Simulation summary

| Formula | Space group | Case | Functional | Volume [Å3/atom] | experiment |
|---|---|---|---|---|---|
| 2H-silicon carbide | P6<sub>3</sub>mc, hexagonal | +2.4% strain applied along the [0001] axis | DFT-LDA | 10 | unstrained SiC (P63mc): volume = 10.34 Å³/atom (diffraction) |
| diamond-cubic Ge | Fd-3m | - | GGA-PBEsol | 23 | volume = 22.64 Å³/atom (298 K, diffraction) |